Simulation summary

At the DFT-r2SCAN level, LiNi2N (P4/mbm, #127) (remark: the magnetic order is undecided) shows a maximum local magnetic moment of 0.46 μ_B, a saturation magnetization of 0.00 T, an unsigned degree of spin polarisation at EF of 0.0 % and a magnetic energy difference ΔE = E_other − EFM (lowest-energy other order) of -1 meV per magnetic atom. According to DFT-HSE06, M-YTaO4 (C2/c, #15) has a computed min. direct gap of 5.92 eV. In experiments on it, the band gap is 5.0 eV (transmittance). According to DFT-PBE, NpZn2Si2 (I4/mmm, #139) has a density of 8.24 g cm⁻³, a ΔE vs. competing phases of 50 meV/atom, an energy of cohesion of 3.45 eV atom⁻¹ and a DOS at EF of 1.09 per eV per atom. According to DFT-PBE, Cu2FeS4 (P-42m, #111) has a density of 3.22 g cm⁻³, a ΔE vs. competing phases of 152 meV/atom and an energy of cohesion of 3.65 eV atom⁻¹. At the DFT-PBE level, AgMn3F10 (C2/m, #12) shows a maximum local magnetic moment of 3.33 μ_B, a saturation magnetization of 0.69 T and a magnetic energy difference ΔE = E_other − EFM (lowest-energy other order) of 17 meV per magnetic atom. According to QSGW with the vertex, NaBC (P63/mmc, #194) has a vertex-corrected QSGW band gap of 2.20 eV and a vertex-corrected QSGW direct band gap of 2.30 eV. At the DFT-r2SCAN level, Ta2W2C3 (R-3m, #166) shows a net spin moment of 0.00 μB per atom. According to r2SCAN+U, NaCrF3 perovskite (P-1, #2) has a density of 3.45 g cm⁻³ and a ΔE vs. competing phases of 60 meV/atom. At the DFT-r2SCAN level, BeWN2 (R3m, #160) shows a density of 10.34 g cm⁻³, a ΔE vs. competing phases of -91 meV/atom and an energy of cohesion of 6.25 eV atom⁻¹. According to r2SCAN+U, CrTcSbO6 (P42nm, #102) has a volume per atom of 10.9 Å^3/atom. At the DFT-PBE level, rhombohedral AgTaO3 (R3c, #161) shows a volume per atom of 12.5 Å^3/atom. In the lab, it shows a volume of 12.10 Å³/atom (diffraction). At the r2SCAN+U level, CuVF8 (P21212, #18) shows a net spin moment of 0.00 μB per atom.